Calculated properties

We ran RPBE on CaCu5-type lanthanum pentanickel [No. 191] and found that its magnetic moment per atom is 0.25 μB per atom.
We ran LDA (VWN) on Na₂PtH₆ [No. 225] (biaxial ε∥ = +2%, (001) plane) and found that its computed Eg^dir is 4.030 eV.
When Ru₄GeSi₃ [No. 146] (biaxial ε∥ = +3.6%, (112̄0) plane) is calculated with WC, the computed VBM–CBM gap is 0.00 eV.
We ran r²SCAN on TiNb₃O₈ [No. 71] (pressure: 16 GPa) and found that its unit-cell parameter a is 5.834 Å, its unit-cell parameter b is 6.595 Å, its cell parameter along the c axis is 6.750 Å, its density ρ is 5.813 g/cm3, its mean nearest-neighbour distance is 1.936 Å and its shortest bond length from Nb to its first coordination sphere is 1.959 Å.
We ran SCAN on β-trisilicon tetranitride [No. 176] (biaxial ε∥ = +0.75%, (112̄0) plane) and found that its directionally averaged hole effective mass (harmonic mean) is 1.006 mₑ.
We ran r²SCAN on CoNiO₂ [No. 166] and found that its maximum spin magnetic moment on a single atom is 2.547 μB.
We ran GGA-PBE on CdB₂ZrO₆ [No. 148] (biaxial ε∥ = +1%, (0001) plane) and found that its me* is 0.65 mₑ.
When skutterudite iridium triantimonide (+0.8% uniaxial deformation along [111]) is calculated with vdW-DF-cx (remark: doubtful: the gap is so narrow that the bands may be crossed or inverted), the computed VBM–CBM gap is 0.12 eV.
When tetradymite-type Bi₂SeTe₂ [No. 166] is calculated with rev-vdW-DF2, the lowest zone-centre optic mode frequency (negative when imaginary) is 38.03 cm⁻¹.
We ran GGA-PBEsol on BaAl₂B₂O₇ [No. 155] (biaxial ε∥ = +3%, (0001) plane) and found that its lowest zone-centre optic mode frequency (negative when imaginary) is 59.87 cm⁻¹, its direction-averaged optical dielectric constant is 2.540, its static refractive index n(0) averaged over directions is 1.594 and its birefringence n∥ − n⊥ relative to the optic axis is -0.114. Experimentally, unstrained BaAl2B2O7 (R32) has an electronic permittivity of 2.46 (in the basal plane, square of the refractive index at the longest measured wavelength).
We ran GGA-PBE on Ga₄N₃As [No. 156] and found that its density ρ is 5.745 g/cm3, its mean nearest-neighbour distance is 2.032 Å, its unit-cell parameter a is 3.394 Å, its cell parameter along the c axis is 11.47 Å and its mean bond length between the N site and its 4 nearest neighbours is 2.027 Å.
We ran GGA-PBE on CrSe (chromium monoselenide) [No. 194] (remark: not the ground state) and found that its near-Fermi-level density of states (DOS, window half-width ≈ 0.2 eV) is 0.712 states/eV per atom, its Fermi velocity averaged over the Fermi surface is 3.379 10⁵ m/s, its near-EF spin polarization is 44.69 % and its maximum spin magnetic moment on a single atom is 3.104 μB. In the lab, it shows an ordered moment of 2.9 μB (powder, for Cr, in the basal plane, neutron diffraction).
When BaCaNb2O6 [P4/mmm] (at 10 GPa) is calculated with TPSS, the near-Fermi-level density of states (DOS, window half-width ≈ 0.2 eV) is 0.236 states/eV per atom.
We ran GGA-PBE on CuInW₂O₈ [No. 3] and found that its volume per atom is 12.1 A^3/atom. Measurements on CuInW2O8 (C2/c) find a volume of 11.68 Å³/atom (diffraction).
When HfMoO₄ [No. 14] is calculated with r²SCAN, the magnetic moment per atom is 0.33 μB per atom.
We ran LAK on B1 indium mononitride and found that its energy relative to wurtzite is 236.0 meV per atom.
When Ga₄Te₂SeS [No. 156] is calculated with PBEsol+D3(BJ) (remark: doubtful: the gap is so narrow that the bands may be inverted), the me* is 0.09 mₑ.
We ran PET-OMat-S (machine-learned potential) on kappa-aluminum(III) oxide (biaxial ε∥ = +1.2%, (010) plane) and found that its volume per atom is 9.4 A^3/atom. Experimentally, unstrained Al2O3 (Pna21) has a volume of 8.97 Å³/atom (diffraction).
When rocksalt lanthanum monoarsenide is calculated with vdW-DF-cx, the volume per atom is 29.0 A^3/atom. Experiment gives it a volume of 28.72 Å³/atom (diffraction).
We ran AM05 on Zn₂SSe [No. 115] and found that its volume per atom is 20.9 A^3/atom.
When CoNi₃Si₈ [No. 74] is calculated with rev-vdW-DF2 (remark: doubtful: it includes the strain energy of another functional's geometry), the enthalpy of formation is -0.38 eV/atom.
We ran r²SCAN on NbTaAl₆ [No. 123] (pressure: 16 GPa) and found that its unit-cell parameter a is 3.717 Å, its cell parameter along the c axis is 8.264 Å, its density ρ is 6.336 g/cm3, its mean nearest-neighbour distance is 2.629 Å and its mean bond length between the Ta site and its 12 nearest neighbours is 2.727 Å.
We ran MACE-MPA-0 (machine-learned potential) on Cd₂HgS₃ [No. 156] and found that its enthalpy of formation is -0.48 eV/atom.
We ran PBE+D3(BJ) on GaSe (gallium monoselenide) [No. 216] and found that its density ρ is 4.340 g/cm3, its mean nearest-neighbour distance is 2.644 Å, its unit-cell parameter a is 6.106 Å and its minimum Ga–neighbor distance d_min is 2.644 Å. Measurements on GaSe (hexagonal, P63/mmc) find a density of 5.03 g/cm³.